Calculated properties

Q: What does DFT-PBEsol give for Sn₉PtCs₄ (space group I4mm)?
A: The volume is 42.9 Å³/atom.

Task: estimate the DFT-r2SCAN result for ScAsTe (space group P2₁3).
Answer: energy of formation -0.96 eV/atom

Task: estimate the DFT-r2SCAN result for the (001) face of WTa₃Zn₂Ba₆O₁₈ (space group I4/mmm).
Answer: surface energy 1.05 J/m2

Task: estimate the DFT-r2SCAN result for Ni₃MnSi₈ (space group Pm3̄m).
Answer: bulk modulus 158 GPa

Task: estimate the DFT-r2SCAN result for RbTaO3 (space group Pm-3m).
Answer: bulk modulus 205 GPa

Task: estimate the DFT-r2SCAN result for W8CdZn (space group C2/m).
Answer: density 16.87 g/cm³, energy above competing phases 59 meV/atom, cohesive energy 6.57 eV/atom and states at Fermi level 0.34 per eV per atom

Q: What does DFT-r2SCAN give for BeMn₁₅MgCa₇P₁₆ (space group P1)?
A: The shear modulus is 45 GPa and the Young's modulus is 111 GPa.

Q: What does DFT-r2SCAN give for the (001) face of Nb₃Ta₂C₄ (space group C2/m)?
A: The surface energy is 2.48 J/m2.

Task: estimate the the study of a defect (r2SCAN, against HSE06's band edges) result for Si-site Ga (Ga(Si)) in Al₃BeSiAs₅ (space group P2).
Answer: defect's formation energy in mid-gap, under the growth that favours it -1.20 eV

Task: estimate the r2SCAN+rVV10 result for PbSrSe₂ (space group R3̄m).
Answer: bulk modulus 50 GPa

Task: estimate the DFT-r2SCAN result for Al₄Cu₃Co (space group P4/mmm).
Answer: root-mean-square Fermi velocity 8.50 10⁵ m/s, plasma frequency along a 5.90 eV, plasma frequency along b 5.90 eV and plasma frequency along c 3.06 eV

Task: estimate the DFT-HSE06 result for GaSiAsO6 (space group P312).
Answer: calculated least direct gap 4.68 eV and calculated band gap with spin-orbit coupling 4.63 eV

Task: estimate the r2SCAN (on a learned potential's structures, which DFT didn't relax again where its forces were small, with any size correction from that potential's own relaxations) result for ThNp3O8 (space group Pm-3m) (ion: Cu, by: interstitial, directions: 1).
Answer: migration barrier for interstitial Cu along the easiest path 2.46 eV

Task: estimate the r2SCAN+rVV10 result for 6H-boron nitride.
Answer: net moment 0.00 μB/atom

Q: What does r2SCAN+rVV10 give for diamond cubic Si (space group Fd-3m)?
A: The bulk modulus is 99 GPa.
In the lab, it shows a bulk modulus of 98 GPa (diamond).

Q: What does DFT-HSE06 give for HgCu₂SiTeS₃ (space group Cm)?
A: The energy of formation is -0.42 eV/atom.

Task: estimate the DFT-r2SCAN result for Hf₁₂CuLi₂₃O₃₆ (space group C2).
Answer: bulk modulus 115 GPa

Q: What does r2SCAN+rVV10 give for In₂CsSbTe₂ (space group P4̄m2)?
A: The net moment is 0.00 μB/atom.

Task: estimate the DFT-HSE06 result for zinc diphosphide (space group I4₁/amd).
Answer: volume 19.2 Å³/atom
In the lab, ZnP2 (P41212) shows a volume of 19.99 Å³/atom (diffraction).

Q: What does DFT-r2SCAN give for wurtzite boron phosphide?
A: The energy of formation is -0.47 eV/atom.
As measured, BP (cubic, F-43m) has a formation enthalpy of -29 kcal/mol (295 K, from violet phosphorus).

Q: What does DFT-r2SCAN give for LiMgAl3P4 (space group Pmn21)?
A: The shear modulus is 40 GPa and the Young's modulus is 103 GPa.

Q: What does DFT-r2SCAN give for Rh₃YbGe₂ (space group Imma)?
A: The density is 10.37 g/cm³, the energy above competing phases is -10 meV/atom, the cohesive energy is 5.17 eV/atom and the states at Fermi level is 1.00 per eV per atom.

Task: estimate the DFT-PBEsol result for TiHf₇ScN₁₁ (space group Cm).
Answer: energy of formation -1.78 eV/atom

Task: estimate the r2SCAN+rVV10 result for AlCuI₄ (space group I4̄).
Answer: bulk modulus 15 GPa